First-principles data

Compound	Symmetry	measured	Theory	Volume [Å³/atom]
MgHfTiO5	C2/m	-	PBEsol	12.3
Pb2ZrSnO6	P4mm	-	LDA	13.7
HfGeO4	Cmmm	HfGeO4 (I41/a): volume 10.34 Å³/atom (diffraction)	PET-OMAD-S (machine-learned potential)	10.9
GeSe2	Fdd2	-	LDA	27.2
WNbO4	P-421m	-	AM05	11.5
Na3SbSe2S2	Fmm2	-	PBE	25.9
trirutile Fe2TeO6	-	volume 10.69 Å³/atom (diffraction)	SevenNet-0 (machine-learned potential)	11.2
CoCu2Au3In6	P2/m	-	SevenNet-0 (machine-learned potential)	21.1